First-principles data

We ran PBE0 on trigonal B<sub>3</sub>P<sub>2</sub>Sb (space group #156) (+1% biaxial strain parallel to (0001), zero out-of-plane strain) and found that its computed E<sub>g</sub> (direct) is 2.917 eV.

When rhombohedral ordered In<sub>0.5</sub>Ga<sub>0.5</sub>P<sub>0.75</sub>Sb<sub>0.25</sub> (space group #160) is calculated with HSE06 (remark: doubtful), the computed E<sub>g</sub> (direct) is 0.282 eV.

We ran vdW-DF2 on rhombohedral ZnAl<sub>4</sub>P<sub>4</sub>S (space group #160) (in the ZnGa<sub>4</sub>P<sub>4</sub>S lattice) and found that its computed electronic band gap is 1.96 eV.

We ran r2SCAN on tetragonal yttrium zirconium lead antimonide (Y<sub>4</sub>Zr<sub>4</sub>Pb<sub>3</sub>Sb) (space group #107) and found that its formation energy from the elements is -0.68 eV atom⁻¹.

When triclinic platinum germanide (Pt<sub>5</sub>Ge) (space group #2) is calculated with HSE12s, the DOS within ~0.4 eV of E<sub>F</sub> is 0.562 states/eV per atom.

When SrPbSn2O6 (space group R3) (+0.8% uniaxial strain along [0001]) is calculated with r2SCAN, the unit cell dimension a is 5.567 angstrom, the lattice constant c is 17.00 angstrom, the density is 6.861 g cm⁻³, the average nearest-neighbour interatomic distance is 2.134 angstrom, the minimum distance from Pb to its nearest neighbors is 2.348 angstrom and the longest Pb–X distance (X = first-shell neighbor) is 2.348 angstrom.

When monoclinic zinc hafnium titanium nitride (Zn<sub>3</sub>HfTi<sub>2</sub>N<sub>6</sub>) (space group #12) is calculated with LAK, the electron band mass is 0.77 m0.

When trigonal cadmium hafnium nitride (CdHfN<sub>2</sub>) (space group #156) is calculated with HISS (remark: without LO-TO splitting), the ω<sub>max</sub>(Γ) is 701 1/cm.

When orthorhombic tantalum tungsten molybdenum nitride (TaW<sub>2</sub>MoN<sub>4</sub>) (space group #38) is calculated with PBEsol+DMFT, the max. long-lived d moment (PM state) is 0.093 μB, the largest instantaneous d-shell moment m<sub>inst</sub> is 1.701 μB and the quasiparticle mass enhancement 1/Z is 1.047.

When monoclinic SrGe<sub>2</sub>I<sub>6</sub> (space group #12) is calculated with r2SCAN+rVV10 (remark: doubtful), the hole effective mass (harmonic mean over directions) is 1.132 m0.

When trigonal ordered CdPbS<sub>0.5</sub>Se<sub>1.5</sub> (space group #156) is calculated with HSE06, the computed E<sub>g</sub> (direct) is 2.095 eV.

When triclinic ordered CdSi<sub>0.5</sub>Ge<sub>0.5</sub>P<sub>0.5</sub>As<sub>1.5</sub> (space group #1) is calculated with MS0 (remark: doubtful: it includes the strain energy of another functional's geometry), the formation energy from the elements is -0.12 eV atom⁻¹.

We ran PBEsol on orthorhombic GeS<sub>2</sub> (space group #33) and found that its min. optical phonon freq. at Γ (imag. as negative) is 62.04 1/cm, its Tr(κ<sub>L</sub>)/3 at room temperature is 1.959 W/m-K and its mean κ<sub>lat</sub> of the monoisotopic crystal at room temperature is 1.978 W/m-K.

We ran r2SCAN on orthorhombic indium sulfide (In<sub>2</sub>S) (space group #63) (-1.5% isotropic strain within the (001) plane) and found that its min. optical phonon freq. at Γ (imag. as negative) is -46.31 1/cm.

When HgP2 (space group Pna21) (+1.5% uniaxial strain along [001]) is calculated with DD-PBE0+SOC, the computed electronic band gap is 1.62 eV.

We ran r2SCAN on GaAlNAs (space group P3m1) and found that its ρ × λ parallel to the c axis is 105.6 10⁻¹⁶ Ω m².

We ran N12-SX on MgYAg2 (space group Fm-3m) and found that its computed electronic band gap is 0.00 eV.

We ran PBEsol on Al4SiC4 (space group P63mc) (+1.5% uniaxial strain along [11-20]) and found that its ε(0) is 16.0.

We ran WC on trigonal barium vanadium zinc fluoride (BaVZnF<sub>6</sub>) (space group #149) and found that its net magnetization is 0.33 Bohr magnetons per atom.

When tetragonal Cs<sub>2</sub>SnCl<sub>5</sub>I (space group #107) (in the Cs<sub>2</sub>GeCl<sub>5</sub>I lattice) is calculated with PBEsol+D3, the computed E<sub>g</sub> (direct) is 1.309 eV.

We ran r2SCAN on AlLiSe₂O₈ (space group C2/m) and found that its ε(0) is 9.0.

When cubic barium niobium tin oxide (Ba<sub>2</sub>NbSnO<sub>6</sub>) (space group #225) is calculated with r2SCAN, the density is 6.477 g cm⁻³, the average nearest-neighbour interatomic distance is 2.214 angstrom, the unit cell dimension a is 8.421 angstrom and the average distance from the Nb site to its 6 nearest neighbors is 1.995 angstrom.

We ran HISS on tetragonal Ag<sub>2</sub>CuSbTe<sub>4</sub> (space group #121) and found that its atomic volume is 31.3 Å³ per atom.

When tetragonal manganese beryllium zinc oxide (MnBeZn<sub>2</sub>O<sub>4</sub>) (space group #121) (uniaxial strain ε = -0.8% along [110]) is calculated with PBEsol, the min. optical phonon freq. at Γ (imag. as negative) is 132.0 1/cm.

We ran HISS on orthorhombic ordered Al<sub>0.75</sub>In<sub>0.25</sub>O (space group #38) (remark: doubtful: the cell and its end members may not have kept one structure) and found that its energy relative to the composition-weighted average of InO and AlO in their I4/mmm forms is -14.84 meV atom⁻¹.

When cubic Ru-Pt compound RuPt<sub>7</sub> (space group #225) is calculated with r2SCAN, the formation energy from the elements is 0.04 eV atom⁻¹.

We ran PBEsol on tetragonal Co-Pt-Ni compound CoPt<sub>2</sub>Ni<sub>2</sub> (space group #107) and found that its shear sound speed (polycrystalline) is 2.662 km/s and its Debye temperature from elastic constants is 382.7 K.

When hexagonal tantalum niobium carbide (Ta<sub>5</sub>NbC<sub>6</sub>) (space group #189) is calculated with r2SCAN, the atomic volume is 12.1 Å³ per atom.

When orthorhombic zinc vanadium oxide (ZnV<sub>2</sub>O<sub>6</sub>) (space group #38) (+1% isotropic strain within the (001) plane) is calculated with r2SCAN, the longest V–X distance (X = first-shell neighbor) is 1.845 angstrom and the perpendicular strain ε<sub>⊥</sub> along the (001) normal is -1.024 %.

We ran r2SCAN on tetragonal ordered Cs<sub>0.5</sub>Rb<sub>0.5</sub>HI<sub>2</sub> (space group #97) and found that its min. optical phonon freq. at Γ (imag. as negative) is 20.16 1/cm, its mean clamped-ion dielectric constant is 3.112, its static refractive index n(0) averaged over directions is 1.764 and its birefringence Δn (n<sub>e</sub> − n<sub>o</sub>) is -0.230.

When tetragonal Ru-Sn compound RuSn<sub>2</sub> (space group #140) (-2% isotropic strain within the (110) plane) is calculated with r2SCAN, the atomic volume is 19.1 Å³ per atom. In experiments on unstrained RuSn2 (I4/mcm), the volume is 19.37 Å³/atom (diffraction).

We ran optB88-vdW on orthorhombic BaF<sub>2</sub> (space group #62) and found that its computed electronic band gap is 7.07 eV. When BaF2 (Fm-3m) is measured, the band gap is 10.6 eV (probably a direct gap, at 298 K, by two-photon absorption).